Relaxed structures from a DFT study of Cd on Ta's site in SrBi2Ta2O9 (Cmc21)

They can include metastable forms and reference structures, such as a clean host or a free molecule. Learned potentials proposed many of the starting structures, and made any amorphous part.

A periodic cell (Bi16CdO72Sr8Ta15, charge +3), relaxed in r2SCAN with forces of up to 0.12 eV/Å left:
112
Lattice="0 0 -11.1166 0 11.1055 -5.5583 12.5713 -2.7764 0" pbc="T T T"
O 10.403 8.408 -15.565
O 6.147 8.599 -14.905
O 12.569 3.876 -14.058
Sr 12.554 6.942 -14.069
Ta 10.408 4.183 -13.992
O 8.566 4.619 -13.971
Ta 1.993 6.91 -14.027
O 3.885 7.618 -14.048
Bi 4.85 3.977 -13.497
Bi 7.498 6.747 -13.48
Bi 4.902 9.383 -13.244
O 10.394 2.664 -12.78
O 2.234 5.424 -12.828
O 10.286 8.186 -12.769
O 1.605 8.264 -12.65
O 10.893 5.505 -12.614
O 6.312 2.808 -12.273
O 6.358 8.226 -12.167
O 6.033 5.644 -12.146
O 0.171 10.099 -11.471
O 12.561 1.643 -11.406
O 3.93 3.467 -11.39
O 8.595 0.95 -11.331
Ta 10.424 6.932 -11.25
O 3.994 8.726 -11.294
Ta 10.454 1.344 -11.233
Ta 2.009 4.064 -11.223
Sr 12.551 4.109 -11.233
O 8.597 6.574 -11.246
Ta 2.052 9.631 -11.246
Sr 0.03 1.338 -11.096
Bi 5.266 1.796 -10.67
Bi 7.69 4.43 -10.667
Bi 7.563 -1.101 -10.595
Bi 5.271 7.161 -10.573
O 1.986 -0.041 -10.064
O 2.125 5.633 -10.08
O 10.429 2.864 -10.02
O 10.5 8.409 -10.003
O 1.588 2.898 -9.875
O 10.961 5.614 -9.891
O 1.683 8.399 -9.863
O 10.862 0.06 -9.839
O 6.2 0.203 -9.563
O 6.547 2.98 -9.487
O 6.294 5.676 -9.482
O 6.399 8.474 -9.415
O 4.233 1.968 -8.906
O 3.993 7.202 -8.796
O 8.555 -0.961 -8.625
O 8.666 4.629 -8.636
O 0.032 6.626 -8.577
Ta 10.496 4.162 -8.475
Ta 2.071 6.86 -8.499
O 12.386 -1.695 -8.415
Ta 10.477 -1.4 -8.423
Cd 2.246 1.277 -8.372
Sr 0.013 4.06 -8.368
Sr 12.556 6.922 -8.416
Bi 7.517 1.207 -7.863
Bi 5.038 4.007 -7.882
Bi 7.584 6.86 -7.766
Bi 4.973 9.618 -7.827
O 3.146 -0.553 -7.217
O 10.401 2.678 -7.223
O 2.173 5.428 -7.233
O 10.369 8.182 -7.244
O 10.852 5.452 -7.083
O 1.738 8.191 -7.147
O 10.74 -0.058 -7.027
O 1.644 2.749 -6.923
O 6.121 -0.185 -6.8
O 6.28 2.671 -6.696
O 6.26 5.493 -6.696
O 6.264 8.297 -6.659
O 12.513 7.13 -5.838
O 3.942 9.294 -5.781
Sr 12.529 -1.313 -5.652
O 8.545 1.019 -5.717
Ta 10.437 1.407 -5.654
O 12.502 1.661 -5.696
O 3.985 3.773 -5.719
Ta 2.111 4.095 -5.681
Sr 12.555 4.142 -5.676
O 8.595 6.533 -5.735
Ta 10.475 6.925 -5.672
Ta 2.063 9.668 -5.695
Bi 7.634 -1.146 -5.051
Bi 4.945 1.597 -5.109
Bi 7.472 4.378 -5.119
Bi 4.945 7.23 -5.096
O 2.251 0.108 -4.555
O 10.354 2.907 -4.408
O 2.168 5.684 -4.439
O 1.626 8.322 -4.354
O 10.81 0.067 -4.269
O 10.848 5.59 -4.279
O 1.686 2.86 -4.234
O 6.255 0.113 -3.944
O 6.247 2.885 -3.89
O 6.227 5.719 -3.901
O 12.57 -1.677 -3.018
O 8.611 -0.983 -2.984
O 3.92 1.864 -2.97
Ta 10.478 -1.392 -2.877
Ta 2.055 1.37 -2.912
Sr 12.541 1.363 -2.884
Bi 7.478 1.291 -2.416
O 2.139 -0.182 -1.752
O 10.885 -0.116 -1.487
O 1.633 2.641 -1.517
O 6.013 0.177 -1.14

A periodic cell (Bi16CdO72Sr8Ta15, charge +3), relaxed in HSE06 with forces of up to 0.21 eV/Å left:
112
Lattice="0 0 -11.1166 0 11.1055 -5.5583 12.5713 -2.7764 0" pbc="T T T"
O 10.363 8.398 -15.529
O 1.614 8.42 -15.435
O 6.144 8.484 -15.062
O 12.532 3.957 -14.094
O 3.877 7.602 -14.107
Ta 10.461 4.172 -13.994
O 8.603 4.594 -14.041
Sr 12.478 6.913 -14.043
Ta 2.05 6.984 -14.029
Bi 7.465 6.739 -13.452
Bi 5.034 9.517 -13.525
Bi 5.014 3.925 -13.398
O 10.393 2.732 -12.738
O 1.708 2.784 -12.68
O 2.084 5.572 -12.746
O 10.364 8.262 -12.714
O 10.851 5.547 -12.621
O 1.635 8.333 -12.626
O 6.126 8.176 -12.332
O 6.3 2.666 -12.244
O 6.261 5.469 -12.213
O 3.8 9.745 -11.791
O 0.185 10.173 -11.516
O 12.5 1.678 -11.393
O 3.925 3.795 -11.366
O 8.604 0.966 -11.313
Ta 2.064 4.146 -11.261
Sr 12.53 4.126 -11.253
Sr 12.537 -1.34 -11.238
Ta 10.477 1.384 -11.211
O 8.589 6.618 -11.188
Ta 10.39 6.945 -11.239
Ta 1.994 9.644 -11.174
Bi 7.51 -1.186 -10.623
Bi 4.996 1.694 -10.574
Bi 7.609 4.296 -10.642
Bi 5.017 6.907 -10.643
O 1.546 2.91 -9.991
O 10.406 2.866 -9.97
O 2.09 5.66 -9.986
O 10.589 8.385 -9.955
O 2.814 -0.116 -9.919
O 10.865 0.066 -9.855
O 10.961 5.645 -9.9
O 1.721 8.419 -9.844
O 6.248 8.298 -9.571
O 6.104 -0.007 -9.438
O 6.487 2.843 -9.449
O 6.104 5.429 -9.446
O 4.081 2.553 -8.669
O 12.458 -1.751 -8.551
O 8.622 -0.989 -8.561
O 3.143 -0.563 -8.602
O 12.545 3.927 -8.634
O 8.684 4.632 -8.611
Ta 10.527 4.205 -8.46
Ta 2.049 6.872 -8.468
O 3.878 7.254 -8.507
Ta 10.535 -1.393 -8.434
Sr 12.563 1.374 -8.429
Cd 2.127 1.54 -8.417
Sr 12.495 7.025 -8.43
Bi 7.663 1.026 -7.855
Bi 7.587 6.756 -7.859
Bi 5.016 9.421 -7.854
Bi 5.356 3.845 -7.817
O 10.508 2.75 -7.167
O 10.542 8.264 -7.191
O 10.883 -0.016 -7.077
O 10.93 5.54 -7.093
O 1.919 5.564 -7.13
O 1.567 8.315 -7.144
O 1.509 2.837 -6.891
O 6.239 -0.226 -6.81
O 6.318 5.334 -6.792
O 6.256 8.094 -6.716
O 6.402 2.548 -6.636
O 3.961 3.982 -6.132
O 8.632 6.587 -5.879
O 3.871 9.048 -5.918
O 8.651 0.944 -5.821
Ta 2.04 9.584 -5.785
Ta 10.477 1.4 -5.661
Ta 2.104 4.152 -5.696
Ta 10.462 6.957 -5.67
O 0.04 10.049 -5.655
Sr 12.534 -1.294 -5.589
O 12.535 1.675 -5.562
Sr 12.52 4.134 -5.648
Bi 7.497 -1.352 -5.086
Bi 4.929 7.089 -5.121
Bi 5.076 1.456 -5.019
Bi 7.591 4.267 -4.94
O 2.16 0.113 -4.442
O 10.333 2.881 -4.388
O 2.183 5.718 -4.391
O 10.816 0.061 -4.275
O 10.816 5.603 -4.32
O 1.88 2.906 -4.235
O 6.287 0.031 -4.009
O 6.29 2.857 -3.913
O 6.315 5.69 -3.947
O 8.61 -1.158 -3.024
O 0.055 1.212 -2.987
Ta 10.464 -1.36 -2.896
Ta 2.116 1.42 -2.886
Sr 12.569 1.396 -2.894
O 3.987 1.728 -2.928
Bi 7.519 1.144 -2.225
O 2.121 0.006 -1.495
O 10.82 -0.042 -1.53
O 6.253 -0.186 -1.166

A periodic cell (Bi16CdO72Sr8Ta15, charge +2, net moment 1 μB), relaxed in HSE06:
112
Lattice="0 0 -11.1166 0 11.1055 -5.5583 12.5713 -2.7764 0" pbc="T T T"
O 10.321 8.373 -15.529
O 6.276 8.481 -15.109
O 8.675 4.559 -14.217
O 3.94 7.282 -14.164
O 12.554 3.991 -14.057
Sr 12.567 6.937 -14.099
Ta 10.53 4.183 -14.044
Ta 2.08 7.002 -14.032
Bi 5.076 4.142 -13.479
Bi 7.532 6.833 -13.522
Bi 4.947 9.53 -13.414
O 10.464 2.737 -12.773
O 1.746 8.458 -12.766
O 1.841 2.839 -12.734
O 10.857 5.545 -12.668
O 10.291 8.278 -12.712
O 2.03 5.665 -12.631
O 6.254 2.66 -12.395
O 6.369 5.445 -12.387
O 6.245 8.194 -12.333
O 8.619 1.061 -11.456
O 0.104 10.07 -11.504
O 12.553 1.592 -11.361
O 4.014 3.966 -11.423
Ta 10.486 1.374 -11.273
Ta 2.164 4.192 -11.252
Sr 0.003 6.873 -11.294
Ta 10.47 6.921 -11.253
O 3.898 9.207 -11.32
Sr 0.049 1.454 -11.241
O 8.659 6.524 -11.21
Ta 2.029 9.621 -11.128
Bi 5.137 1.535 -10.945
Bi 7.564 -1.217 -10.667
Bi 7.596 4.397 -10.674
Bi 4.941 7.166 -10.707
O 10.517 2.838 -9.983
O 1.777 2.861 -9.984
O 10.584 8.38 -9.954
O 10.816 0.036 -9.917
O 2.092 5.574 -9.86
O 11.006 5.594 -9.906
O 1.609 8.259 -9.921
O 2.218 -0.257 -9.742
O 6.286 0.198 -9.659
O 6.227 2.891 -9.561
O 6.24 8.455 -9.599
O 6.252 5.611 -9.512
O 8.572 -0.937 -8.688
O 8.693 4.575 -8.657
Sr 12.529 1.381 -8.592
O 3.904 7.4 -8.619
O 12.37 -1.688 -8.532
Ta 10.462 -1.409 -8.467
Cd 2.031 1.439 -8.454
Ta 10.525 4.187 -8.481
O 0.027 6.633 -8.453
Ta 2.071 6.918 -8.386
Sr 12.551 6.995 -8.424
Bi 5.146 4.122 -8.07
Bi 7.526 1.155 -8.032
Bi 7.551 6.812 -7.937
Bi 4.935 9.481 -7.934
O 10.44 2.73 -7.186
O 10.458 8.279 -7.211
O 1.654 8.366 -7.172
O 10.773 -0.011 -7.103
O 10.89 5.526 -7.123
O 1.389 3.03 -6.992
O 2.298 5.613 -6.995
O 6.392 -0.235 -6.914
O 6.09 2.492 -6.853
O 6.338 5.375 -6.857
O 6.252 8.198 -6.828
O 3.896 0.729 -6.713
O 2.551 0.331 -6.614
O 8.634 6.539 -5.856
O 3.943 9.253 -5.855
O 0.043 4.389 -5.819
Sr 12.525 -1.345 -5.689
O 8.558 1.085 -5.743
Ta 10.361 1.369 -5.723
O 3.953 3.581 -5.659
Sr 12.557 4.173 -5.721
Ta 10.486 6.962 -5.71
O 12.565 7.246 -5.736
Ta 2.16 4.146 -5.611
Ta 2.102 9.734 -5.649
Bi 7.452 -1.234 -5.238
Bi 5.071 1.746 -5.136
Bi 7.66 4.436 -5.113
Bi 5.012 7.194 -5.143
O 10.593 2.819 -4.433
O 10.881 5.6 -4.366
O 1.67 8.228 -4.429
O 10.859 0.041 -4.346
O 1.644 2.752 -4.34
O 2.016 5.5 -4.253
O 6.184 0.191 -4.207
O 1.981 -0.172 -4.136
O 6.312 2.976 -4.024
O 6.372 5.743 -4.015
O 3.917 1.666 -3.371
O 8.61 -1.001 -3
Ta 10.437 -1.348 -2.928
O 0.043 1.2 -2.894
Ta 2.033 1.393 -2.911
Sr 0.011 4.191 -2.887
Bi 7.565 1.191 -2.38
O 10.862 -0.032 -1.569
O 2.181 0.101 -1.435
O 6.19 -0.005 -1.256

A periodic cell (Bi16CdO72Sr8Ta15, charge +1), relaxed in HSE06 with forces of up to 0.11 eV/Å left:
112
Lattice="0 0 -11.1166 0 11.1055 -5.5583 12.5713 -2.7764 0" pbc="T T T"
O 10.323 8.392 -15.554
O 6.262 8.5 -15.112
O 8.652 4.633 -14.171
O 3.934 7.286 -14.168
O 12.519 3.967 -14.089
Ta 2.082 6.96 -14.076
Sr 0.003 9.699 -14.099
Ta 10.506 4.184 -14.038
Bi 5.075 4.151 -13.475
Bi 7.548 6.827 -13.504
Bi 4.955 9.526 -13.421
O 10.435 2.74 -12.775
O 1.723 8.435 -12.76
O 10.867 5.548 -12.662
O 10.302 8.275 -12.728
O 2.015 5.673 -12.629
O 6.257 2.662 -12.383
O 6.363 5.45 -12.373
O 6.231 8.188 -12.333
O 8.631 1.04 -11.46
O 0.101 10.072 -11.498
O 12.537 1.613 -11.383
O 4.002 3.953 -11.428
Sr 0.036 1.45 -11.255
Ta 10.504 1.381 -11.265
Sr 12.57 4.098 -11.307
Ta 2.151 4.185 -11.271
Ta 10.475 6.928 -11.258
O 3.899 9.182 -11.311
O 8.66 6.529 -11.221
Ta 2.031 9.596 -11.15
Bi 5.153 1.54 -10.93
Bi 7.571 -1.193 -10.656
Bi 7.589 4.392 -10.653
Bi 4.956 7.171 -10.703
O 1.73 2.835 -10.051
O 10.489 2.854 -10
O 10.576 8.39 -9.968
O 10.841 0.05 -9.909
O 2.091 5.549 -9.854
O 11.001 5.605 -9.909
O 1.603 8.242 -9.924
O 2.257 -0.294 -9.734
O 6.308 0.215 -9.664
O 6.2 2.924 -9.553
O 6.24 8.468 -9.592
O 6.258 5.623 -9.494
O 8.596 -0.908 -8.678
O 8.693 4.583 -8.652
O 12.392 -1.712 -8.552
O 3.897 7.385 -8.599
Ta 10.493 -1.399 -8.468
Cd 2.11 1.407 -8.505
Sr 0.028 4.12 -8.529
Ta 10.532 4.182 -8.485
O 0.013 6.625 -8.479
Ta 2.061 6.918 -8.4
Sr 12.542 6.989 -8.438
Bi 7.594 1.145 -7.968
Bi 5.14 4.125 -8.031
Bi 7.557 6.813 -7.932
Bi 4.944 9.477 -7.944
O 10.439 2.727 -7.206
O 10.443 8.262 -7.228
O 1.637 8.366 -7.177
O 10.841 -0.025 -7.12
O 1.636 2.942 -7.098
O 10.894 5.519 -7.122
O 2.213 5.62 -6.997
O 6.411 -0.252 -6.936
O 6.083 2.497 -6.828
O 6.355 5.374 -6.837
O 6.252 8.196 -6.828
O 3.882 0.723 -6.681
O 2.55 0.279 -6.583
O 3.931 9.237 -5.876
Sr 12.554 -1.347 -5.754
O 8.638 0.991 -5.837
O 8.635 6.536 -5.849
Ta 10.476 1.396 -5.708
O 12.534 1.661 -5.716
Ta 2.062 4.088 -5.684
Sr 12.556 4.143 -5.709
Ta 10.491 6.963 -5.709
O 12.561 7.251 -5.736
Ta 2.098 9.723 -5.661
O 3.928 3.633 -5.575
Bi 7.473 -1.181 -5.237
Bi 5.022 1.806 -5.119
Bi 7.678 4.446 -5.084
Bi 5.017 7.189 -5.139
O 1.605 2.708 -4.368
O 10.405 2.86 -4.421
O 10.869 5.609 -4.361
O 1.651 8.229 -4.429
O 10.866 0.034 -4.332
O 6.189 0.237 -4.228
O 2.033 5.496 -4.25
O 1.981 -0.207 -4.109
O 6.317 2.993 -3.998
O 6.373 5.759 -4.005
O 3.904 1.677 -3.342
O 8.61 -0.985 -3
Ta 10.44 -1.348 -2.931
O 0.029 1.177 -2.882
Ta 2.013 1.373 -2.921
Sr 0.019 4.189 -2.925
Bi 7.57 1.198 -2.372
O 1.825 2.852 -1.655
O 10.862 -0.04 -1.566
O 2.169 0.113 -1.413
O 6.196 -0.01 -1.267

A periodic cell (Bi16CdO72Sr8Ta15, net moment 1 μB), relaxed in HSE06 with forces of up to 0.26 eV/Å left:
112
Lattice="0 0 -11.1166 0 11.1055 -5.5583 12.5713 -2.7764 0" pbc="T T T"
O 10.325 8.458 -15.566
O 1.726 8.425 -15.413
O 6.338 8.471 -15.07
O 12.527 3.966 -14.129
O 8.654 4.604 -14.116
O 3.946 7.348 -14.06
Ta 10.521 4.196 -13.996
Ta 2.105 6.965 -14.021
Sr 0.098 9.732 -13.979
Bi 7.576 6.768 -13.527
Bi 5.065 3.961 -13.376
Bi 5.011 9.472 -13.423
O 10.437 2.701 -12.796
O 2.04 5.468 -12.833
O 10.251 8.235 -12.748
O 1.7 2.699 -12.633
O 10.883 5.518 -12.628
O 1.656 8.214 -12.587
O 6.228 2.513 -12.276
O 6.393 5.408 -12.332
O 6.282 8.165 -12.326
O 3.947 3.899 -11.454
O 8.693 0.942 -11.425
O 12.54 1.682 -11.372
Ta 2.117 4.179 -11.253
O 12.522 7.239 -11.344
O 3.981 9.228 -11.28
Ta 2.157 9.716 -11.267
Bi 4.983 1.035 -11.242
Ta 10.535 1.398 -11.213
O 8.667 6.405 -11.224
Sr 0.019 6.942 -11.205
Ta 10.561 6.964 -11.217
Sr 0.088 1.417 -11.126
Bi 7.728 4.569 -10.695
Bi 5.055 7.063 -10.703
Bi 7.686 -1.181 -10.634
O 2.163 0.093 -10.178
O 10.426 2.898 -10.016
O 2.129 5.715 -10.045
O 10.433 8.429 -9.994
O 1.676 2.986 -9.901
O 10.884 0.092 -9.843
O 6.302 0.17 -9.795
O 10.935 5.622 -9.848
O 1.632 8.403 -9.827
O 6.324 8.409 -9.589
O 6.331 5.609 -9.509
O 5.192 2.503 -9.401
O 8.597 -0.846 -8.603
O 8.687 4.616 -8.572
O 0.001 6.643 -8.552
O 3.951 7.333 -8.573
O 12.381 -1.714 -8.518
Cd 2.18 1.416 -8.467
O 4.487 1.823 -8.542
Ta 2.073 6.979 -8.493
Ta 10.509 -1.389 -8.411
Sr 0.066 4.138 -8.405
Ta 10.536 4.193 -8.441
Sr 0.026 9.761 -8.428
Bi 5.013 9.399 -8.028
Bi 7.643 6.811 -7.861
Bi 7.627 1.163 -7.847
Bi 5.005 4.25 -7.607
O 2.212 -0.308 -7.206
O 10.45 2.684 -7.239
O 2.13 5.515 -7.206
O 10.476 8.25 -7.242
O 10.874 -0.055 -7.052
O 10.915 5.494 -7.073
O 1.66 8.268 -7.103
O 1.679 2.852 -6.937
O 6.309 -0.103 -6.81
O 6.281 8.206 -6.807
O 6.324 2.8 -6.741
O 6.343 5.565 -6.669
O 8.646 1.013 -5.891
O 8.676 6.578 -5.855
O 3.98 9.411 -5.876
O 12.55 7.222 -5.759
Sr 0.084 1.427 -5.675
Ta 10.526 1.423 -5.67
O 12.527 1.712 -5.723
O 3.99 3.996 -5.669
Ta 2.091 4.185 -5.677
Ta 10.526 6.979 -5.659
Ta 2.114 9.723 -5.703
Sr 0.031 6.981 -5.638
Bi 7.595 -1.228 -5.127
Bi 5.145 1.599 -5.103
Bi 7.643 4.347 -5.054
Bi 5.113 7.17 -5.121
O 2.118 0.111 -4.465
O 10.378 2.904 -4.448
O 2.029 5.724 -4.429
O 10.87 0.098 -4.304
O 10.871 5.656 -4.296
O 1.733 2.901 -4.248
O 6.372 0.135 -4.063
O 6.384 2.89 -3.957
O 6.379 5.74 -3.986
O 12.569 -1.61 -3.061
O 8.671 -0.963 -3.044
O 3.966 1.73 -2.973
Ta 10.541 -1.352 -2.888
Ta 2.108 1.41 -2.917
Sr 0.03 4.203 -2.864
Bi 7.667 1.187 -2.38
O 2.075 -0.112 -1.742
O 10.929 -0.066 -1.518
O 6.334 -0.155 -1.354

A periodic cell (Bi16CdO72Sr8Ta15, charge -1), relaxed in HSE06 with forces of up to 0.12 eV/Å left:
112
Lattice="0 0 -11.1166 0 11.1055 -5.5583 12.5713 -2.7764 0" pbc="T T T"
O 10.334 8.454 -15.575
O 1.701 8.416 -15.423
O 6.332 8.432 -15.089
O 12.539 3.948 -14.126
O 8.66 4.604 -14.094
O 3.934 7.352 -14.099
Ta 10.506 4.199 -14.006
Ta 2.091 6.959 -14.033
Sr 0.109 9.761 -13.99
Bi 7.564 6.755 -13.549
Bi 5.051 3.968 -13.392
Bi 5.021 9.47 -13.45
O 10.435 2.697 -12.799
O 2.065 5.461 -12.841
O 10.258 8.231 -12.756
O 1.675 2.696 -12.639
O 10.901 5.516 -12.634
O 1.66 8.223 -12.6
O 6.25 2.562 -12.267
O 6.379 5.413 -12.347
O 6.283 8.174 -12.339
O 3.929 3.828 -11.452
O 8.683 0.946 -11.401
O 12.542 1.689 -11.377
Ta 2.106 4.177 -11.253
O 12.521 7.243 -11.346
O 3.971 9.243 -11.298
Ta 2.149 9.727 -11.279
Ta 10.527 1.396 -11.222
O 8.669 6.401 -11.243
Sr 0.016 6.945 -11.213
Ta 10.556 6.959 -11.23
Sr 0.085 1.415 -11.102
Bi 5.023 1.224 -11.018
Bi 7.69 4.574 -10.703
Bi 5.04 7.125 -10.684
Bi 7.679 -1.22 -10.646
O 2.155 0.076 -10.155
O 2.143 5.714 -10.054
O 10.421 2.898 -10.023
O 10.425 8.424 -10
O 1.659 2.982 -9.905
O 10.933 5.624 -9.853
O 10.883 0.098 -9.846
O 1.624 8.403 -9.842
O 6.314 0.073 -9.709
O 6.305 8.452 -9.58
O 6.321 5.647 -9.519
O 5.63 2.542 -9.328
O 8.603 -0.871 -8.626
O 12.565 3.858 -8.57
O 8.686 4.613 -8.573
O 3.932 7.361 -8.584
O 12.38 -1.696 -8.522
Cd 2.367 1.46 -8.489
O 4.642 1.842 -8.481
Ta 10.53 4.187 -8.451
Ta 2.069 6.984 -8.497
Ta 10.507 -1.387 -8.417
Sr 0.057 4.124 -8.4
Sr 0.023 9.759 -8.435
Bi 5.018 9.47 -7.96
Bi 7.5 1.16 -7.908
Bi 7.622 6.796 -7.869
Bi 5 4.132 -7.694
O 10.478 8.243 -7.25
O 2.187 -0.266 -7.201
O 10.452 2.688 -7.237
O 2.128 5.511 -7.219
O 10.861 -0.059 -7.05
O 10.92 5.49 -7.079
O 1.639 8.263 -7.108
O 1.679 2.84 -6.962
O 6.29 -0.127 -6.777
O 6.279 8.21 -6.802
O 6.365 2.818 -6.653
O 6.339 5.525 -6.703
O 8.637 1.02 -5.867
O 8.678 6.579 -5.858
O 3.957 9.349 -5.867
O 12.55 7.23 -5.766
Sr 0.089 1.43 -5.702
Ta 10.487 1.413 -5.679
O 12.531 1.698 -5.727
O 3.976 3.932 -5.699
Ta 2.088 4.171 -5.694
Ta 10.522 6.974 -5.669
Ta 2.106 9.722 -5.704
Sr 0.019 6.96 -5.642
Bi 7.586 -1.194 -5.125
Bi 5.121 1.614 -5.093
Bi 7.593 4.325 -5.112
Bi 5.087 7.14 -5.142
O 2.119 0.108 -4.461
O 10.391 2.902 -4.447
O 2.047 5.719 -4.444
O 10.865 0.092 -4.304
O 1.72 2.892 -4.256
O 10.879 5.653 -4.3
O 6.353 0.145 -4.031
O 6.352 5.714 -3.998
O 6.358 2.9 -3.93
O 12.567 -1.62 -3.067
O 8.668 -0.969 -3.021
O 3.947 1.758 -2.987
Ta 10.531 -1.352 -2.894
Ta 2.094 1.411 -2.916
Sr 0.017 4.199 -2.879
Bi 7.63 1.196 -2.351
O 2.086 -0.116 -1.738
O 10.926 -0.07 -1.516
O 6.296 -0.106 -1.277

A periodic cell (Bi16CdO72Sr8Ta15, charge -3), relaxed in HSE06 with forces of up to 0.11 eV/Å left:
112
Lattice="0 0 -11.1166 0 11.1055 -5.5583 12.5713 -2.7764 0" pbc="T T T"
O 10.336 8.44 -15.58
O 1.674 8.406 -15.402
O 6.245 8.472 -15.123
O 12.525 3.913 -14.116
O 8.646 4.62 -14.089
O 3.911 7.34 -14.103
Ta 10.477 4.186 -14.005
Ta 2.084 6.938 -14.028
Sr 0.068 9.736 -13.955
Bi 5.062 3.96 -13.451
Bi 7.563 6.736 -13.469
Bi 5.013 9.502 -13.443
O 10.404 2.682 -12.797
O 2.082 5.415 -12.846
O 10.353 8.22 -12.764
O 1.704 2.674 -12.616
O 10.885 5.489 -12.613
O 1.653 8.155 -12.571
O 6.313 2.663 -12.355
O 6.323 5.414 -12.344
O 6.256 8.176 -12.337
O 8.659 0.97 -11.378
O 12.52 1.691 -11.399
O 3.946 3.817 -11.322
O 8.643 6.557 -11.347
O 12.526 7.187 -11.31
O 3.947 9.262 -11.294
Ta 2.11 9.7 -11.262
Ta 10.513 1.387 -11.227
Ta 2.105 4.165 -11.241
Sr 12.557 4.167 -11.188
Ta 10.491 6.938 -11.224
Sr 0.076 1.394 -11.107
Bi 7.583 -1.198 -10.655
Bi 7.597 4.372 -10.705
Bi 5.046 7.128 -10.673
Bi 5.007 1.589 -10.531
O 2.165 0.082 -10.194
O 10.412 2.875 -10.007
O 2.095 5.705 -10.05
O 10.462 8.424 -9.991
O 1.598 2.989 -9.907
O 10.868 0.094 -9.84
O 10.86 5.609 -9.837
O 1.61 8.381 -9.816
O 6.327 0.125 -9.564
O 6.373 2.957 -9.586
O 6.367 5.715 -9.58
O 6.269 8.474 -9.554
O 12.386 -1.71 -8.568
O 8.607 -0.94 -8.591
O 12.523 3.855 -8.562
O 3.906 7.327 -8.569
O 4.324 1.86 -8.498
O 8.652 4.571 -8.55
Ta 2.071 6.963 -8.479
Ta 10.501 -1.395 -8.423
Cd 2.228 1.424 -8.425
Sr 0.02 4.13 -8.391
Ta 10.493 4.165 -8.436
Sr 12.566 6.954 -8.433
Bi 7.576 1.151 -7.89
Bi 5.05 3.878 -7.942
Bi 7.571 6.732 -7.904
Bi 5.046 9.537 -7.901
O 2.095 -0.359 -7.219
O 10.407 2.656 -7.222
O 2.072 5.483 -7.211
O 10.465 8.21 -7.241
O 10.894 5.464 -7.061
O 1.607 8.235 -7.097
O 10.856 -0.07 -7.038
O 1.516 2.834 -6.925
O 6.309 -0.15 -6.772
O 6.251 8.161 -6.791
O 6.356 2.69 -6.714
O 6.351 5.441 -6.742
O 8.637 0.962 -5.779
O 3.928 3.779 -5.793
O 8.666 6.535 -5.809
O 12.544 7.208 -5.765
O 3.927 9.265 -5.846
Sr 0.035 1.379 -5.66
O 12.486 1.717 -5.678
Ta 2.093 4.132 -5.702
Ta 10.498 6.956 -5.66
Ta 2.094 9.707 -5.7
Ta 10.489 1.4 -5.649
Sr 0.013 6.949 -5.631
Bi 7.541 4.361 -5.163
Bi 5.055 7.121 -5.165
Bi 7.562 -1.188 -5.11
Bi 5.072 1.585 -5.146
O 2.099 0.109 -4.476
O 10.355 2.901 -4.434
O 2.057 5.683 -4.445
O 10.877 0.072 -4.272
O 10.887 5.64 -4.281
O 1.687 2.875 -4.241
O 6.323 0.148 -4.017
O 6.264 2.931 -4.005
O 6.322 5.697 -3.999
O 8.668 -1.016 -3.018
O 0 1.135 -3.015
O 3.931 1.746 -3.031
Ta 10.509 -1.377 -2.883
Ta 2.093 1.389 -2.912
Sr 0.021 4.178 -2.871
Bi 7.563 1.208 -2.305
O 2.098 -0.164 -1.761
O 10.907 -0.091 -1.496
O 6.35 -0.178 -1.252
